Benchmark for Fe2(SeO3)3 (P63/m)

### Volume
| source | value | notes |
|---|---|---|
| experiment | 14.04 Å³/atom | 293 K, diffraction |
| rev-vdW-DF2 | 14.15 Å³/atom | calculated |
| GGA-PBEsol | 14.2 Å³/atom | calculated |
| PBE0 | 14.73 Å³/atom | calculated |
| vdW-DF3-opt2 | 13.99 Å³/atom | calculated |
| r2SCANh | 14.23 Å³/atom | calculated |
| vdW-DF2 | 15.38 Å³/atom | calculated |
| RPBE | 16.58 Å³/atom | calculated |
| r2SCAN meta-GGA | 14.3 Å³/atom | calculated |
| PET-OMATPES (a learned potential that was trained on r2SCAN), at its own relaxed structure and not DFT's | 14.11 Å³/atom | calculated |
| r2SCAN+rVV10 | 13.78 Å³/atom | calculated |
| optB86b-vdW | 14.05 Å³/atom | calculated |
| HSE06 hybrid DFT | 14.76 Å³/atom | calculated |
| revPBE | 16.37 Å³/atom | calculated |
| GGA-PBE | 15.36 Å³/atom | calculated |

### Lattice constant c
| source | value | notes |
|---|---|---|
| experiment | 7.326 Å | single crystal, single-crystal X-ray diffraction |
| B3LYP | 7.465 Å | calculated |
| r2SCAN+rVV10 | 7.318 Å | calculated |
| rev-vdW-DF2 | 7.383 Å | calculated |
| vdW-DF-cx | 7.349 Å | calculated |
| BLYP | 7.601 Å | calculated |
| GGA-PBEsol | 7.331 Å | calculated |
| rVV10 | 7.45 Å | calculated |
| r2SCANh | 7.34 Å | calculated |
| HSE06 hybrid DFT | 7.375 Å | calculated |
| r2SCAN meta-GGA | 7.36 Å | calculated |
| PBE0 | 7.369 Å | calculated |
| r2SCAN0 | 7.305 Å | calculated |
| GGA-PBE | 7.487 Å | calculated |
| PBE+U | 7.498 Å | calculated |

### Lattice constant a
| source | value | notes |
|---|---|---|
| experiment | 7.872 Å | 293 K, diffraction |
| r2SCAN meta-GGA | 7.925 Å | calculated |
| rev-vdW-DF2 | 7.872 Å | calculated |
| LAK | 7.939 Å | calculated |
| RPBE | 8.383 Å | calculated |
| GGA-PBE | 8.145 Å | calculated |
| HSE06 hybrid DFT | 8.045 Å | calculated |
| r2SCANh | 7.918 Å | calculated |
| revTPSS | 8.026 Å | calculated |
| r2SCAN+D4 | 7.838 Å | calculated |
| GGA-PBEsol | 7.913 Å | calculated |
| r2SCAN+U | 7.942 Å | calculated |
| vdW-DF3-opt2 | 7.84 Å | calculated |
| PBE0 | 8.038 Å | calculated |
| HSEsol | 7.894 Å | calculated |